Simulation summary

According to DFT-PBEsol, YCuW2O8 (P-1) has a lattice constant a of 4.993 Å, a lattice constant b of 5.982 Å, a lattice constant c of 6.033 Å, a density of 7.021 g/cm³ and a mean distance to the nearest neighbour of 1.859 Å.
At the rev-vdW-DF2 level, SrPtPb3 (I4mm) (at 5 GPa) shows a density of states within about 0.2 eV of the Fermi level of 0.321 states/eV per atom.
According to PET-OMat-S (machine-learned potential), wurtzite CdSe (P6<sub>3</sub>mc) has an energy of formation of -0.6 eV/atom. In the lab, it shows a formation enthalpy of -146.2 kJ/mol (α, 298.15 K, vapour pressure).
According to vdW-DF-cx, TlSiTe3 (P-31m) (remark: without LO-TO splitting) has a top optical phonon of 452 cm-1.
At the HISS level, MgSn<sub>5</sub> (R32) shows a calculated band gap of 0.0 eV.
At the DFT-PBEsol level, Mn3Sn (Fm-3m) (remark: not the ground state) shows a lowest optical phonon at the zone centre (negative if imaginary) of 155.3 cm⁻¹.
At the MS-PBEl level, cubic LaH<sub>2</sub> shows a volume of 15 Å³/atom. As measured, it has a volume of 15.00 Å³/atom (diffraction).
According to DFT-PBEsol, VPd<sub>2</sub>Ni<sub>2</sub> (C2/m) has a lowest optical phonon at the zone centre (negative if imaginary) of 159.4 cm⁻¹.
At the DFT (r2SCAN) level, Lu<sub>2</sub>S<sub>2</sub>Se (Immm) (remark: without LO-TO splitting) shows a top optical phonon of 323 cm-1.
According to DFT-PBEsol, Ra<sub>2</sub>SrSeS<sub>2</sub> (C2/c) has a mean distance from S to its 6 nearest neighbours of 3.201 Å and a mean distance from Se to its 6 nearest neighbours of 3.251 Å.
According to DFT (r2SCAN), Be<sub>2</sub>SnGeP<sub>4</sub> (I-4) (-1% (001) biaxial strain) has an energy relative to the unstrained cell of 1.914 meV/atom and a mean in-plane stress, positive in tension of -1.668 GPa.
According to DFT (r2SCAN), Pd<sub>4</sub>SiGe<sub>3</sub> (Pmm2) has a volume of 20 Å³/atom.
At the OFR2 level, TiGaB (P-6m2) (-1% (0001) biaxial strain) shows a density of states within about 0.2 eV of the Fermi level of 0.155 states/eV per atom, a mean Fermi velocity of 3.013 10⁵ m/s, an energy relative to the unstrained cell of 3.915 meV/atom and a mean in-plane stress, positive in tension of -4.663 GPa.
At the r2SCAN+D4 level, AlSbO<sub>4</sub> (P3<sub>1</sub>21) shows an energy of formation of -2.1 eV/atom.
According to hybrid DFT (HSE06), LaLuCu<sub>2</sub>O<sub>4</sub> (P-3m1) has a density of 6.360 g/cm³, a mean distance to the nearest neighbour of 1.952 Å, a lattice constant a of 3.649 Å, a lattice constant c of 11.43 Å and a mean distance from the Lu site to its 6 nearest neighbours of 2.311 Å.
At the DFT-PBEsol level, Ru<sub>2</sub>CoPtNi<sub>2</sub>Al<sub>6</sub> (I4mm) shows a volume of 13 Å³/atom.